DFT results

DFT (PBEsol) run on MgGaCH (P4/mmm) (remark: without LO-TO splitting) finished: highest zone-center phonon frequency = 758 cm-1
DFT (PBE) run on alpha-quartz GeO2 (remark: without LO-TO splitting) finished: highest zone-center phonon frequency = 882 cm-1; vs expt.: highest zone-centre phonon 960 cm⁻¹ (Raman)
DFT (PBE) run on TaGe (No. 194) (remark: without LO-TO splitting) finished: highest zone-center phonon frequency = 293 cm-1
PET-OMat-S+D3(BJ) (machine-learned potential) run on rhombohedral BaTiO3 (R3m), -2.4% biaxial strain in the (0001) plane (remark: without LO-TO splitting) finished: highest zone-center phonon frequency = 545 cm-1; vs expt.: unstrained BaTiO3 (R3m): highest zone-centre phonon 522 cm⁻¹ (single crystal, Raman scattering)
DFT-LDA run on Al4P3As (No. 38), -3.6% biaxial strain in the (001) plane (remark: without LO-TO splitting) finished: highest zone-center phonon frequency = 455 cm-1
GFN1-xTB (tight binding) run on SnSi7 (P-43m), +1.5% uniaxial strain along [110] (remark: without LO-TO splitting) finished: highest zone-center phonon frequency = 438 cm-1
MACE-MPA-0 (machine-learned potential) run on Ba3TaTi2O9 (P4/mmm) (remark: without LO-TO splitting) finished: highest zone-center phonon frequency = 555 cm-1
DFT-LDA run on MgZnO2 (No. 123) (remark: without LO-TO splitting) finished: highest zone-center phonon frequency = 517 cm-1
r2SCAN meta-GGA run on SiGe (No. 25) (remark: without LO-TO splitting) finished: highest zone-center phonon frequency = 479 cm-1; vs expt.: Si0.5Ge0.5 (diamond-type random alloy, Fd-3m): highest zone-centre phonon 490 cm⁻¹ (film, 300 K, Raman scattering)
vdW-DF2 run on SnSiGe2 (No. 160) (remark: without LO-TO splitting) finished: highest zone-center phonon frequency = 330 cm-1
DFT (PBEsol) run on HfSnO4 (No. 65) (remark: without LO-TO splitting) finished: highest zone-center phonon frequency = 762 cm-1
PBE+D3(BJ) run on CdHgPCl (Pmm2), -2.4% biaxial strain in the (010) plane (remark: without LO-TO splitting) finished: highest zone-center phonon frequency = 372 cm-1
PET-OMat-S (machine-learned potential) run on PbCdSeTe (No. 160), at 2 GPa (remark: without LO-TO splitting) finished: highest zone-center phonon frequency = 139 cm-1
PET-MAD-S 1.6 (machine-learned potential) run on Ta2NbPO10 (No. 38) (remark: without LO-TO splitting) finished: highest zone-center phonon frequency = 1071 cm-1
DFT (PBEsol) run on LaSc (P4/mmm), -2% biaxial strain in the (001) plane (remark: without LO-TO splitting) finished: highest zone-center phonon frequency = 160 cm-1
PET-OMat-S (machine-learned potential) run on Ta6C5 (C2/m) (remark: without LO-TO splitting) finished: highest zone-center phonon frequency = 700 cm-1
DFT (PBEsol) run on Y2HfGeO7 (Cm), -0.8% uniaxial strain along [010] (remark: without LO-TO splitting) finished: highest zone-center phonon frequency = 886 cm-1
PBE+D3(BJ) run on HfSSe (No. 156), -1.5% uniaxial strain along [0001] (remark: without LO-TO splitting) finished: highest zone-center phonon frequency = 304 cm-1
PET-MAD-S 1.6 (machine-learned potential) run on Mg2Zn3S4Se (No. 160) (remark: without LO-TO splitting) finished: highest zone-center phonon frequency = 401 cm-1
PET-MAD-S 1.6 (machine-learned potential) run on CaAl2 (No. 191), started as P6/mmm (remark: without LO-TO splitting) finished: highest zone-center phonon frequency = 348 cm-1
DFT (PBEsol) run on tr3-CaSi2 (remark: without LO-TO splitting) finished: highest zone-center phonon frequency = 419 cm-1; vs expt.: CaSi2 (layered Zintl phase, R-3m): highest zone-centre phonon 415 cm⁻¹ (powder, Raman spectroscopy)
MACE-MPA-0 (machine-learned potential) run on Ta2Ag (No. 164) (remark: without LO-TO splitting) finished: highest zone-center phonon frequency = 132 cm-1
SevenNet-l3i5 (machine-learned potential) run on PbLaSn2O6 (No. 155) (remark: without LO-TO splitting) finished: highest zone-center phonon frequency = 428 cm-1
DFT (PBEsol) run on Pt3NiAl4 (R3), +1% biaxial strain in the (0001) plane (remark: without LO-TO splitting) finished: highest zone-center phonon frequency = 362 cm-1
DFT-LDA run on NiSi2 (Fm-3m), +3% biaxial strain in the (001) plane, other dimensions held (remark: without LO-TO splitting) finished: highest zone-center phonon frequency = 319 cm-1
SevenNet-0 (machine-learned potential) run on WS2, 2D slab, +2% biaxial strain in its plane (remark: without LO-TO splitting) finished: highest zone-center phonon frequency = 399 cm-1
PET-OMat-S (machine-learned potential) run on HfMoVC2 (R3m) (remark: without LO-TO splitting) finished: highest zone-center phonon frequency = 651 cm-1
DFT (PBE) run on GeSi2 (No. 119), -2% uniaxial strain along [001] (remark: without LO-TO splitting) finished: highest zone-center phonon frequency = 474 cm-1
DFT-LDA run on TlGaPAs (No. 25), +2% uniaxial strain along [001] (remark: without LO-TO splitting) finished: highest zone-center phonon frequency = 328 cm-1
DFT (PBEsol) run on SrIr2 (No. 227) (remark: without LO-TO splitting) finished: highest zone-center phonon frequency = 197 cm-1
DFT (PBEsol) run on MgGeN2 (No. 160) (remark: without LO-TO splitting) finished: highest zone-center phonon frequency = 820 cm-1
PET-OMat-S (machine-learned potential) run on high quartz (SiO2), +4.5% biaxial strain in the (0001) plane (remark: without LO-TO splitting) finished: highest zone-center phonon frequency = 1111 cm-1; vs expt.: unstrained SiO2 (rutile (stishovite), P42/mnm): highest zone-centre phonon 967 cm⁻¹ (Raman scattering)